{"compound": "HgZn2Se2Te", "space_group": "P3m1, #156", "system": "iron replacing zinc (next to 4 Se), 1 out of 8", "method": "hybrid DFT (HSE06)", "remark": "doubtful", "calculated widest gap near the Fermi level [eV]": 0.982}
{"compound": "K2NaInBr4", "space_group": "P2/m", "method": "PBE0-1/3", "calculated widest gap near the Fermi level [eV]": 4.841, "calculated gap between filled and empty levels [eV]": 4.841}
{"compound": "Ga7P2As5", "space_group": "I-4m2, #119", "system": "neutral antisite gallium on the phosphorus sublattice, 28 atoms per supercell", "method": "hybrid DFT (HSE06)", "calculated widest gap near the Fermi level [eV]": 1.115, "calculated gap between filled and empty levels [eV]": 0.000}
{"compound": "BaSi4O9", "space_group": "P-6c2", "system": "Nb substituting for Si (6-fold site), 1 in 8", "method": "hybrid DFT (HSE06)", "calculated widest gap near the Fermi level [eV]": 3.495, "calculated gap between filled and empty levels [eV]": 1.835, "net spin moment of the cell [μB]": 1, "largest spin moment on one atom [μB]": 0.787}
{"compound": "copper(II) metasilicate", "space_group": "Pmma, #51", "system": "phosphorus replacing silicon, 25% P doping", "observed": "undoped CuSiO3 (dehydrated dioptase, R-3): band gap = 3.52 eV (powder, 300 K, UV-VIS reflectance)", "method": "HSE12s", "remark": "not the ground state; doubtful", "calculated widest gap near the Fermi level [eV]": 3.594}
{"compound": "Cs2AgCuBr6", "space_group": "I4/mmm", "system": "Ba substituting for Cs, 12.5% Ba", "method": "r2SCAN0", "remark": "doubtful: the k-mesh, or the interpolation on it, may be too coarse", "calculated widest gap near the Fermi level [eV]": 1.932}
{"compound": "wurtzite gallium monoarsenide", "system": "hafnium replacing gallium, 12.5% Hf doping", "observed": "undoped GaAs (phase not stated): band gap = 1.43 eV (near room temperature)", "method": "SCAN", "calculated widest gap near the Fermi level [eV]": 0.983, "calculated gap between filled and empty levels [eV]": 0.000}
{"compound": "Sn2S3Se", "space_group": "P3m1, #156", "system": "neutral selenium vacancy, 24 atoms per supercell", "method": "HSE06@PBE", "calculated widest gap near the Fermi level [eV]": 0.789, "calculated gap between filled and empty levels [eV]": 0.789}
{"compound": "MgZnSe2", "space_group": "Cm, #8", "system": "neutral antisite magnesium on the zinc sublattice (site 2 of 3), 24 atoms per supercell", "method": "DD-r2SCANH", "calculated widest gap near the Fermi level [eV]": 3.592, "calculated gap between filled and empty levels [eV]": 3.592}
{"compound": "YTaN2O", "space_group": "Pmc21, #26", "system": "lutetium replacing yttrium (next to 6 N and 2 O), 1 out of 8", "observed": "undoped YTaN2O (alloy, Pnma): band gap = 2.1 eV (diffuse reflectance)", "method": "DD-RSH-CAM+SOC", "calculated widest gap near the Fermi level [eV]": 2.665, "calculated gap between filled and empty levels [eV]": 2.665}
{"compound": "Cd3PCl3", "space_group": "Pm", "system": "Zn substituting for Cd (site 2 of 3), 1 in 12", "observed": "undoped Cd3PCl3 (phase not stated): optical gap = 2.7 eV (UV-visible absorption)", "method": "B3LYP", "calculated widest gap near the Fermi level [eV]": 2.175, "calculated gap between filled and empty levels [eV]": 2.175}
{"compound": "Y2ScAlO6", "space_group": "C2/m, #12", "system": "sulfur replacing oxygen (3-fold site), 1 out of 36", "method": "PBEsol0", "calculated widest gap near the Fermi level [eV]": 6.109, "calculated gap between filled and empty levels [eV]": 6.109}
{"compound": "Han purple (BaCuSi2O6)", "space_group": "I4/mmm, #139", "system": "neutral hydrogen at an interstitial site, 40 atoms per supercell", "method": "hybrid DFT (HSE06)", "remark": "doubtful", "calculated widest gap near the Fermi level [eV]": 2.453}
{"compound": "SrAg2SiSSe3", "space_group": "P1", "method": "OFR2", "calculated widest gap near the Fermi level [eV]": 0.406, "calculated gap between filled and empty levels [eV]": 0.406}
{"compound": "Al4PAs2Sb", "space_group": "I-42m, #121", "system": "tin replacing aluminum, 1 out of 16", "method": "optB86b-vdW", "calculated widest gap near the Fermi level [eV]": 0.902, "calculated gap between filled and empty levels [eV]": 0.000}
{"compound": "KLaGeS4", "space_group": "P21", "system": "neutral S interstitial, 28-atom cell", "observed": "undoped KLaGeS4 (monoclinic, P21): band gap = 3.4 eV", "method": "DFT (PBEsol)", "calculated widest gap near the Fermi level [eV]": 2.195, "calculated gap between filled and empty levels [eV]": 2.195}
{"compound": "orthorhombic perovskite ScVO3", "system": "neutral vanadium vacancy, 40 atoms per supercell", "method": "LC-ωPBE", "calculated widest gap near the Fermi level [eV]": 7.312, "calculated gap between filled and empty levels [eV]": 7.312, "net spin moment of the cell [μB]": 11, "largest spin moment on one atom [μB]": 1.647}
{"compound": "La3LuO6", "space_group": "R-3, #148", "system": "neutral oxygen vacancy (site 2 of 2), 40 atoms per supercell", "method": "hybrid DFT (HSE06)", "calculated widest gap near the Fermi level [eV]": 3.691, "calculated gap between filled and empty levels [eV]": 1.611}
{"compound": "Ga5P3As2", "space_group": "Imm2, #44", "system": "neutral gallium vacancy (next to 3 As and 1 P), 50 atoms per supercell", "observed": "undoped GaAs0.4P0.6 (alloy, F-43m): band gap = 2.1 eV (300 K)", "method": "hybrid DFT (HSE06)", "calculated widest gap near the Fermi level [eV]": 1.339, "calculated gap between filled and empty levels [eV]": 0.000, "largest spin moment on one atom [μB]": 0.272}
{"compound": "Hf2ZrTiO8", "space_group": "C2/m, #12", "system": "neutral antisite zirconium on the hafnium sublattice, 36 atoms per supercell", "method": "hybrid DFT (HSE06)", "calculated widest gap near the Fermi level [eV]": 4.165, "calculated gap between filled and empty levels [eV]": 4.165}
{"compound": "LaO2", "space_group": "Immm, #71", "system": "gadolinium replacing lanthanum, 1 out of 10", "method": "hybrid DFT (HSE06)", "calculated widest gap near the Fermi level [eV]": 4.528, "calculated gap between filled and empty levels [eV]": 4.528, "net spin moment of the cell [μB]": 7, "largest spin moment on one atom [μB]": 6.932}
{"compound": "bismuth oxyselenide", "space_group": "I4/mmm, #139", "system": "germanium replacing oxygen, 1 out of 10", "method": "DFT (PBEsol)", "calculated widest gap near the Fermi level [eV]": 0.309, "calculated gap between filled and empty levels [eV]": 0.000}
{"compound": "MgGaAlSe2Te2", "space_group": "P1, #1", "system": "bromine replacing selenium (site 1 of 2), 1 out of 10", "method": "DD-r2SCANH", "remark": "doubtful", "calculated widest gap near the Fermi level [eV]": 1.402}
{"compound": "Ga3AlAs2Sb2", "space_group": "Cmm2", "method": "DFT (r2SCAN)", "calculated widest gap near the Fermi level [eV]": 0.457, "calculated gap between filled and empty levels [eV]": 0.457}
{"compound": "Na2AcSbTe4", "space_group": "P2/m, #10", "system": "selenium replacing tellurium (next to 1 Ac, 3 Na and 2 Sb), 1 out of 16", "method": "B3PW91", "calculated widest gap near the Fermi level [eV]": 1.678, "calculated gap between filled and empty levels [eV]": 1.678}
{"compound": "2H-stannic sulfide", "system": "calcium replacing tin, 1 out of 9", "observed": "undoped SnS2 (hexagonal, P-3m1): band gap = 2.3 eV", "method": "HSE06+D3(BJ)", "remark": "doubtful: the cells may be in different spin or electronic states, so their differences needn't come from the stated change", "calculated widest gap near the Fermi level [eV]": 1.676}
{"compound": "Ga3AlN4", "space_group": "Pmm2, #25", "system": "carbon replacing nitrogen (next to 1 Al and 3 Ga), 1 out of 16", "observed": "Ga3AlN4 (alloy, P63mc): band gap = 3.95 eV (film, 106 nm, 300 K, spectroscopic ellipsometry)", "method": "DFT (PBEsol)", "calculated widest gap near the Fermi level [eV]": 1.957, "calculated gap between filled and empty levels [eV]": 0.000}
{"compound": "SrPbCdO2Cl2", "space_group": "Cm, #8", "system": "neutral antisite lead on the cadmium sublattice, 28 atoms per supercell", "method": "revTPSS", "calculated widest gap near the Fermi level [eV]": 2.562, "calculated gap between filled and empty levels [eV]": 2.562}
{"compound": "InAl3P3As", "space_group": "Pmm2", "method": "r2SCAN+D4", "calculated widest gap near the Fermi level [eV]": 1.700, "calculated gap between filled and empty levels [eV]": 1.700}
{"compound": "willemite-II trisilicon tetranitride", "space_group": "I-43d, #220", "system": "neutral hydrogen at an interstitial site, 28 atoms per supercell", "observed": "undoped Si3N4 (amorphous): band gap = 5.0 eV (approximate value)", "method": "WC", "calculated widest gap near the Fermi level [eV]": 3.939, "calculated gap between filled and empty levels [eV]": 0.000}
{"compound": "zinc monosulfide", "space_group": "P3m1, #156", "system": "beryllium replacing zinc (site 5 of 8), 1 out of 24", "observed": "undoped ZnS (zincblende, F-43m): band gap = 3.66 eV (300 K)", "method": "ωB97X", "calculated widest gap near the Fermi level [eV]": 8.121, "calculated gap between filled and empty levels [eV]": 8.121}
{"compound": "In3Al3P2Sb4", "space_group": "P1, #1", "system": "neutral antisite aluminum on the indium sublattice (next to 4 Sb), 24 atoms per supercell", "method": "hybrid DFT (HSE06)", "calculated widest gap near the Fermi level [eV]": 0.757, "calculated gap between filled and empty levels [eV]": 0.757}